Simulation summary

| formula | symmetry | system | observed | method | remark | result |
|---|---|---|---|---|---|---|
| NiNb2O6 | P4_2/mnm, tetragonal | - | - | r²SCAN+U | - | density 5.55 g/cm³; energy above competing phases 30 meV/atom |
| TbNi4P2 | P42/mnm | - | - | r²SCAN | - | phonon-limited resistivity at 300 K along the best direction in r2SCAN 39.55 μΩ cm |
| TiSnO4 (0 1 0) | Pbca, orthorhombic | - | - | r²SCAN | - | surface energy 1.18 J/m2 |
| CsRbZn2MnTe4 (0 1 0) | Ima2, orthorhombic | - | - | r²SCAN+rVV10 | - | ionization energy 4.56 eV |
| Sn4Sb3 | R-3m | - | - | rev-vdW-DF2 | - | density 6.68 g/cm³; energy above competing phases -14 meV/atom; states at Fermi level 0.34 per eV per atom |
| HfTa2Sb | Cmcm | - | - | r²SCAN+rVV10, with independent particles | - | film's extinction coefficient k at 193 nm 2.65; film's refractive index n at 193 nm 1.83; thickness for an optical density of 3 at 193 nm 40 nm |
| Tb11CdAuGe8Si3O42 | C2/m, monoclinic | - | - | r²SCAN | 4f levels left out | theoretical band gap 2.01 eV |
| GaAl3N4 | P3m1 | - | - | r²SCAN+rVV10 | - | net magnetic moment 0.00 μB/atom |
| Cs2RbCdGaTe4 | P2_12_12_1, orthorhombic | temperature: 300 | - | r²SCAN | - | lattice thermal conductivity in its best direction at 300 K by the Boltzmann equation in r2SCAN 0.31 W/(m K); mean lattice thermal conductivity with one isotope of each element at 300 K by the Boltzmann equation in r2SCAN 0.26 W/(m K); share of the heat-carrying phonons' scattering that is by four-phonon collisions at 300 K by the Boltzmann equation in r2SCAN 9.9 %; free path beyond which half of the heat is carried at 300 K by the Boltzmann equation in r2SCAN 10.8 nm; lattice thermal conductivity along a at 300 K by the Boltzmann equation in r2SCAN 0.22 W/(m K); lattice thermal conductivity along b at 300 K by the Boltzmann equation in r2SCAN 0.31 W/(m K) |
| TaBO4 | I41/amd | temperature: 300 | - | r²SCAN | - | lattice thermal conductivity along c at 300 K by the Boltzmann equation in r2SCAN 51.86 W/(m K); ratio of the lattice thermal conductivity to the linear expansion at 300 K in r2SCAN 15.00 MW/m |
| Bi2Se3 | C2/m, monoclinic | - | Bi2Se3 (R-3m): formation enthalpy -139.6 kJ/mol (powder, 298 K, EMF of concentration cells) | HSE06+D3 | - | formation energy -0.36 eV/atom |
| Ba2CuF6 | Cmce, orthorhombic | - | - | r²SCAN+U+rVV10 | - | formation energy -3.48 eV/atom |
| Ba3La(BO3)3 | R-3, rhombohedral | - | - | PBE0 | - | theoretical band gap 6.83 eV |
| La9BiP6S2 | R-3, rhombohedral | - | - | r²SCAN | - | net magnetic moment 0.00 μB/atom |
| Cs2SrO2 | Pbcn, orthorhombic | temperature: 300 | - | Boltzmann equation in PET-MAD, on a structure that the potential relaxed and DFT didn't | - | share of the lattice thermal conductivity that is tunnelling between modes at 300 K by the Boltzmann equation in a learned potential 20.00 %; share of the heat-carrying phonons' scattering that is by four-phonon collisions at 300 K by the Boltzmann equation in a learned potential 15.0 %; free path beyond which half of the heat is carried at 300 K by the Boltzmann equation in a learned potential 4.8 nm; lattice thermal conductivity along a at 300 K by the Boltzmann equation in a learned potential 0.79 W/(m K); lattice thermal conductivity along b at 300 K by the Boltzmann equation in a learned potential 0.90 W/(m K); lattice thermal conductivity along c at 300 K by the Boltzmann equation in a learned potential 1.96 W/(m K) |
| Zn4Sn3O10 | P-42_1m, tetragonal | - | - | r²SCAN | - | shear modulus 68 GPa; Young's modulus 178 GPa |